First-principles data

RPBE run on trigonal HfO6Ta2 (10-10) (P-3m1), thickness t = 9.4 Å finished: electron work function = 3.72 eV
PBEsol run on monoclinic IrPtSi2 (010) (P21/m), thickness t = 3.6 Å finished: electron work function = 4.73 eV
PBE run on rock-salt MnO (Fm-3m), (110) surface, 4.7 Å film (remark: not the ground state) finished: electron work function = 3.37 eV
PBE run on FeB-type HfSi (010), thickness t = 5.7 Å finished: electron work function = 3.80 eV
PBEsol run on hexagonal S4Ti3 (0001) (P63/m), thickness t = 8.4 Å finished: electron work function = 4.51 eV
WC run on CaZn3O4 (Amm2), (010) surface, 7.8 Å film (remark: doubtful: the cell's symmetry or starting geometry may have kept it from a lower structure) finished: electron work function = 4.99 eV
PBE run on GeS, Sb substituting for Ge in a sheet, 12.5% Sb (remark: doubtful) finished: electron work function = 3.91 eV
PBEsol run on monoclinic Mo2Nb2W (100) (C2/m), thickness t = 13.0 Å finished: electron work function = 3.76 eV
PBEsol run on Ag3Mg, (100) surface slab, roughly 8 Å in thickness, outermost Mg sites occupied by Ca finished: electron work function = 3.48 eV
PBEsol run on orthorhombic CN2NbTi2 (010) (Imm2), thickness t = 6.4 Å finished: electron work function = 3.24 eV
optB86b-vdW run on trigonal CMoTi (11-20) (P3m1), thickness t = 7.5 Å finished: electron work function = 3.78 eV
PBEsol run on cubic Ga3Li (111) (Pm-3m), thickness t = 4.6 Å finished: electron work function = 4.06 eV
PBE run on trigonal Al2C2TiW3 (11-20) (P3m1), thickness t = 7.5 Å finished: electron work function = 3.68 eV
PBEsol run on monoclinic CuITe2 (100) (P21/c), thickness t = 7.9 Å finished: electron work function = 4.77 eV
PBE run on orthorhombic PtSi2Zr (010) (Pmc21), thickness t = 13.9 Å finished: electron work function = 2.99 eV
PBE run on hexagonal ordered Sc2In0.5Ga0.5 (11-20) (P-6m2), thickness t = 7.4 Å finished: electron work function = 3.80 eV
optB88-vdW run on RhSn2Te6V, 2D slab finished: electron work function = 5.05 eV
r2SCAN run on AgGeTi, (10-10) surface slab, with a thickness of about 12 Å, orientation given in the ordered crystal's own axes (remark: doubtful) finished: electron work function = 3.94 eV
PBE+D3 run on Cu (Fm-3m), (111) surface, 22.7 Å film finished: electron work function = 4.82 eV [lab value: work function 4.94 eV (single crystal, (111) face, clean surface)]
PBE run on MoP (P-6m2), (11-20) surface, 11.3 Å film finished: electron work function = 4.57 eV
RPBE run on orthorhombic IrO4Ti (010) (Cmmm), thickness t = 12.9 Å finished: electron work function = 5.83 eV
LDA run on 4Ha-NbSe2, 2D slab, 2-layer-thick film finished: electron work function = 5.84 eV [lab value: NbSe2 (P63/mmc): work function 5.9 eV]
PBE run on tetragonal B2CLuNi2 (100) (I4/mmm), thickness t = 5.2 Å finished: electron work function = 4.23 eV
PBE run on hexagonal ordered Sn0.5Ge0.5 (0001) (P-6m2), 14.4-Å-thick slab passivated with hydrogen finished: electron work function = 4.48 eV
PBE run on SrNi2As2 (I4/mmm), (101) surface, 11.6 Å film finished: electron work function = 4.38 eV
PBE run on InAlCO (P3m1), (11-20) surface, 8.5 Å film finished: electron work function = 4.28 eV
PBE run on orthorhombic PtSiZr (001) (Pnma), thickness t = 11.4 Å finished: electron work function = 3.84 eV
PBEsol run on monoclinic Hf5N6Nb (100) (C2/m), thickness t = 14.2 Å finished: electron work function = 3.70 eV
RPBE run on tetragonal SeTa2 (100) (P4/nmm), thickness t = 5.0 Å finished: electron work function = 3.42 eV
PBEsol run on body-centered cubic Ta (001), thickness t = 21.3 Å finished: electron work function = 3.91 eV [lab value: work function 4.15 eV (single crystal, (001) face)]
PBEsol run on monoclinic Ni6Pt (100) (C2/m), thickness t = 5.0 Å finished: electron work function = 4.73 eV
PBEsol run on hexagonal Pt2Si (10-10), thickness t = 11.2 Å finished: electron work function = 5.21 eV [lab value: Pt2Si (I4/mmm): work function 5.6 eV (approximate mid-value of reported values)]